Calculated properties

| formula | space group | system | experimental value | functional | volume [Å³ per atom] |
|---|---|---|---|---|---|
| Pb₄S₂SeTe | Pm | - | - | LDA | 27.6 |
| Cd₄SSeTe₂ | P3m1 | - | - | PBEsol | 29.9 |
| NaBiS2 | P4/mmm | at 3 GPa | - | r2SCAN | 21.8 |
| HfO₄Zr | Pc | - | - | r2SCAN | 11.6 |
| As₂IrZn | R3m | - | - | PBEsol | 21.2 |
| Nb₂O₅ | P2/m | - | Nb2O5 (C2/c): volume 11.91 Å³/atom (diffraction) | PBE | 14.1 |
| CN₃Ta₄ | R3̄m | at 7.5 GPa | - | CHGNet 0.3.0 (machine-learned potential) | 10.7 |
| BaMg₂Pb₂ | P4/nmm | -0.75% biaxial strain in the (001) plane | unstrained BaMg2Pb2 (P4/nmm): volume 30.27 Å³/atom (diffraction) | PET-OMat-S (machine-learned potential) | 31.1 |
| La₂LuO₆Y | Pm | -2% uniaxial strain along [001] | - | PBE | 15.1 |
| AlN | - | +1% biaxial strain in the (10-10) plane | unstrained AlN (P63mc): volume 10.43 Å³/atom (diffraction) | revPBE+D3(BJ) | 10.3 |
| B₄Co₂FeNi | Pm | -3% biaxial strain in the (100) plane | - | PBE | 7.6 |
| As₃Cr₂Mn | P3̄m1 | - | - | PBEsol | 15.2 |